Calculated properties

With PBEsol, we obtain for the (11-20) surface of MgScS2 [R-3m] (9.0 Å film) a specific surface energy of 1.07 J/m2.
With LDA, we obtain for the (100) surface of Mg4Zr5 [#139] (film thickness 18.8 Å) a DOS within ~0.2 eV of E_F of 1.188 states/eV per atom.
With HSE06, we obtain for the (100) surface of In4GaAsSb4 [#119] (film thickness 4.5 Å) a valence band maximum below the vacuum level of 5.13 eV.
With r2SCAN, we obtain for the (101) surface of Ag3Cu7 [P4/mmm] (11.2 Å film) a ⟨d_NN⟩ of 2.524 Å, a film thickness (nucleus to nucleus) of 10.39 Å and a shortest interatomic distance of 2.390 Å.
Calculations on Mn2Si3Ge [Amm2] with LDA yield an alloy formation enthalpy from the I4/mmm parent compounds MnSi2 and MnGe2 of 28.02 meV per atom.
Calculations on an ultrathin sheet of Bi5SbS4Te5 [#8] (1-layer) with HISS+SOC yield a valence band maximum below the vacuum level of 6.17 eV.
With PBEsol, we obtain for Fe2PtAl3 [#123] a unit-cell parameter a of 2.909 Å, a length of lattice vector c of 8.714 Å, a volumetric mass density of 8.732 g/cm^3, a ⟨d_NN⟩ of 2.476 Å and an average bond length from Fe to its 14 closest atoms of 2.648 Å.
Calculations on the (100) surface of Y5SiSe4 [#87] (film thickness 9.0 Å) with MACE-MPA-0 (machine-learned potential) yield a specific surface energy of 0.86 J/m2.
With vdW-DF-cx, we obtain for Cd4SnS4Se [R3m] a DOS within ~0.4 eV of E_F of 0.095 states/eV per atom.
Calculations on Te substituting for As in Ca4AsS2Cl [I4/mmm] (1 in 4) with HSE06 yield a computed largest gap near E_F of 2.171 eV and a computed electronic gap between occupied and empty levels of 0.000 eV.
With WC, we obtain for a neutral Al vacancy in FeAlO4 [I41md] (36-atom cell, from the pure elements) (remark: not the ground state; doubtful: it includes the strain energy of another functional's geometry) a defect formation enthalpy ΔH_f of 11.33 eV.
Calculations on HfZr3V4C6N2 [#6] with r2SCAN+SOC (remark: doubtful: it includes the strain energy of another functional's geometry) yield a formation energy from the elements of -0.99 eV/atom.
Calculations on the (100) surface of Ba2MgS2I2 [#139] (film thickness 7.4 Å) with TM yield a valence band maximum below the vacuum level of 4.20 eV.
Calculations on CaAuZn3 [#63] with HSE06 yield a computed E_g of 0.00 eV.
With HSE06, we obtain for a neutral O interstitial defect in ScGa4Al3N8 [#8] (32-atom supercell) a max. displacement of host atoms of 0.688 Å.
With LDA, we obtain for the (101) surface of TlSe-type thallium indium ditelluride [#140] (film thickness 8.1 Å) (remark: doubtful: it includes the strain energy of another functional's geometry) a specific surface energy of 0.48 J/m2.
With B3PW91, we obtain for substitutional Bi on the Sb site in VSbO5 [#15] (sublattice concentration 1/4) a computed largest gap near E_F of 3.109 eV and a computed electronic gap between occupied and empty levels of 3.109 eV.
Calculations on the (100) surface of CdZnSe2 [#31] (film thickness 6.2 Å) with rev-vdW-DF2 yield an electron affinity of 4.24 eV.
Calculations on CaGe2O5 [Pbam] with LDA yield a computed largest gap near E_F of 2.996 eV and a computed electronic gap between occupied and empty levels of 2.996 eV.
With PBEsol, we obtain for the (10-11) surface of vanadium(III) sulfide [#167] (film thickness 4.6 Å) a specific surface energy of 0.79 J/m2.
With HSE06, we obtain for the (110) surface of half-Heusler HfPtPb (film thickness 4.5 Å) a valence band maximum below the vacuum level of 4.04 eV.
With HSE06, we obtain for V substituting for Ge in post-perovskite MgGeO3 [Cmcm] (1 in 6) a computed largest gap near E_F of 3.251 eV, a computed electronic gap between occupied and empty levels of 3.251 eV, a net magnetic moment of the simulation cell (spin only) of 1 μB and a largest atomic spin magnetic moment of 0.855 μB. As measured, undoped MgGeO3 (Pbca) has an optical gap of 5.68 eV (polycrystal, 295 K, diffuse reflectance).
With r2SCAN, we obtain for Hg substituting for In (next to 2 N) in In5NAs4 [Imm2] (1 in 15) a substitutional energy of 1.45 eV.
With PBEsol, we obtain for Cs2SrSn2Se4 [C2/m] a CBM effective mass of 0.32 m₀.
Calculations on substitutional Mg on the Li site in LiSr2CuO4 [#123] (sublattice concentration 1/4) with HSE06 (remark: doubtful) yield a net magnetic moment of the simulation cell (spin only) of 0.999 μB and a largest atomic spin magnetic moment of 0.449 μB.
With WC, we obtain for the (11-20) surface of PdZnF6 [#148] (film thickness 12.5 Å) a specific surface energy of 0.78 J/m2.
With MACE-MPA-0 (machine-learned potential), we obtain for CoNiInSb [P21] a Voigt–Reuss–Hill shear modulus of 20.23 GPa, a VRH Young's modulus of 57.16 GPa, an isotropic Poisson ratio (VRH) of 0.412, a longitudinal sound velocity v_l (polycrystalline) of 3.867 km/s, a polycrystalline shear wave velocity of 1.492 km/s and a θ_D from elastic constants of 199.2 K.
Calculations on a (001) slab of SrCo4Ge6 (≈8-Å-thick layer, indices in the ordered crystal's lattice basis) with MGGAC yield a valence band maximum below the vacuum level of 4.62 eV.
Calculations on Sr2IrGa2 [#12] with r2SCAN yield a DOS within ~0.2 eV of E_F of 0.605 states/eV per atom, a Voigt–Reuss–Hill shear modulus of 17.42 GPa, a VRH Young's modulus of 46.47 GPa, an isotropic Poisson ratio (VRH) of 0.334, a longitudinal sound velocity v_l (polycrystalline) of 3.262 km/s and a polycrystalline shear wave velocity of 1.629 km/s.
Calculations on RbNaPb2SbAs [#8] with PBEsol yield a polycrystalline shear wave velocity of 1.372 km/s and a θ_D from elastic constants of 141.2 K.
With r2SCAN+SOC, we obtain for the (110) surface of Ti2TaMo3 [P4mm] (6.7 Å film) a workfunction of 4.63 eV.
Calculations on substitutional Ti on the vanadium site (site 2 of 2) in YInV2O8 [#119] (sublattice concentration 1/8) with r2SCAN yield a substitutional energy of 1.43 eV.